Computed values

| formula | symmetry | case | method | remark | result | experimental value |
|---|---|---|---|---|---|---|
| MgY2Sn9 | P4/mmm | neutral Y vacancy, 24-atom cell, from the pure elements | HSE | doubtful: it includes the strain energy of another functional's geometry | defect formation enthalpy ΔH_f 2.24 eV | - |
| W4VTiN6 | Pm, No. 6 | substitutional S on the N site (S_{N}) (site 4 of 6), 1 out of 12 | vdW-DF3-opt1 | - | electronic density of states near the Fermi level (within about 0.4 eV) 0.461 states/eV per atom | - |
| In5Cu | I4/mcm, No. 140 | - | rMS-RPBEl | - | electronic density of states near the Fermi level (within about 0.4 eV) 0.376 states/eV per atom | - |
| D019 Ir3W | P63/mmc, No. 194 | - | r²SCAN | - | cell volume per atom 14.4 Å3/atom | volume 14.35 Å³/atom (diffraction) |
| GaTeSiAs | P3m1, No. 156 | 2D form, 4 monolayers | GAM | doubtful | electron affinity (EA) 4.85 eV | - |
| CaCuSb | P63/mmc | (11-20) surface, 4.4 Å film | HSE | - | calculated minimum direct band gap 1.642 eV | - |
| Ta5Fe | P4/mmm | (101) surface, 9.1 Å film | r²SCAN | - | magnetization M 0.15 μ_B/atom | - |
| SnGe5 (001) surface | P21/m, No. 11 | 10.1 Å film with H-terminated surfaces | HISS | doubtful: this k-mesh is coarse for a metal | valence band maximum below the vacuum level 4.89 eV | - |
| W2TaB4 | Immm, No. 71 | - | PET-OMAD-S (machine-learned potential) | - | cell volume per atom 9.8 Å3/atom | - |
| half-Heusler MgCuSb | F-43m | (110) surface, 8.7 Å film | PET-OMat-S (machine-learned potential) | - | γ_surf 0.73 J/m² | - |
| InZnNiPd | F-43m, No. 216 | - | LDA | doubtful: it includes the strain energy of another functional's geometry | ΔH_f -0.30 eV atom⁻¹ | - |
| FeLaSi2 (100) surface | Cmcm, No. 63 | slab thickness = 10.3 Å | r²SCAN | - | magnetization M 0.61 μ_B/atom | - |
| NbCa5N4F2 | Amm2, No. 38 | substitutional Sb on the Nb site (SbNb), 1 out of 4 | r²SCAN | - | length of lattice vector a 7.007 Å; b-axis lattice constant 9.601 Å; c-axis lattice parameter 5.799 Å; mean dopant-site bond length (CN = 4) 2.015 Å; relative change in volume per atom 0.406 % | - |
| Pd2Mo (100) surface | Cmcm, No. 63 | slab thickness = 8.2 Å | r2SCAN+SOC | - | electronic density of states near the Fermi level (within about 0.2 eV) 1.146 states/eV per atom | - |
| CsH2AsO4 | Fdd2, No. 43 | - | r²SCAN | doubtful | hole eff. mass (directional harmonic avg.) 6.455 m_e | - |
| Al4Ag3MgSr2 | P-4m2, No. 115 | neutral Al vacancy (VAl) (site 3 of 3), 30-atom host supercell | GGA-PBEsol | - | electronic density of states near the Fermi level (within about 0.4 eV) 0.522 states/eV per atom | - |